First-principles data

crystal, space group, case, lab value, method, computed bandgap [eV]
L21 Co₂CrGe, -, -, -, DFT-PBE, 0.0
LiAlSiO4, C2221, -, -, hybrid DFT (HSE06), 7.0
cadmium hydroxide bromide (Cd(OH)Br), "P6₃mc, #186", -, -, r²SCAN+D4, 2.2
RhSBr, "Pmmn, #59", -, -, hybrid DFT (HSE06), 0.8
trigonal yttrium oxide fluoride, -, -, band gap = 7.2 eV (powder), hybrid DFT (HSE06), 6.7
Li7N2Cl, R-3m, -, -, hybrid DFT (HSE06), 2.5
Y₂NiGe₂, "C2/m, #12", -, -, DFT-PBEsol, 0.0
SrCaMnSb₂, "Cc, #9", -, -, hybrid DFT (HSE06), 1.1
tetragonal lithium yttrium tetrafluoride, -, -, "optical gap = 10.7 eV (single crystal, reflection spectra)", r²SCAN+rVV10, 8.9
Cs₃KZnSe₃, "P31c, #159", -, -, hybrid DFT (HSE06), 3.0
potassium bromate (KBrO₃), "R3m, #160", -, -, hybrid DFT (HSE06), 5.2
NaLiBa2F6, Fm-3m, -, -, r²SCAN0, 9.7
Cd₂UF₇, "I4/mmm, #139", -, -, DFT (r2SCAN), 0.0
NaLi5O3, Amm2, start: r²SCAN, -, GW (G₀W₀@r²SCAN), 7.0
Cr₄F₁₁, "C2/c, #15", -, -, r²SCAN+U, 2.8
ZrI3, R32, -, -, hybrid DFT (HSE06), 1.3
InF3, R-3c, -, band gap = 8.2 eV, hybrid DFT (HSE06), 6.5
NaBaP, "P-62m, #189", -, -, evGW0, 1.9
Cs2HgSe2, Pbam, -, "optical gap = 2.9 eV (powder, diffuse reflectance onset)", hybrid DFT (HSE06), 2.9
tetragonal CsAuCl3 perovskite, I4/mmm, -, -, hybrid DFT (HSE06), 1.0
Rb₃Li₂Mn₃O₈, "C2/m, #12", -, -, r²SCAN+U, 0.7
BaIn2As2, P2/m, -, -, hybrid DFT (HSE06), 0.7
K₃SiTe₃, "C2/m, #12", -, -, hybrid DFT (HSE06), 2.6
sodium metaantimonate (NaSbO₃), "R-3c, #167", -, "NaSbO3 (ilmenite, R-3): band gap = 3.6 eV", DFT (r2SCAN), 1.9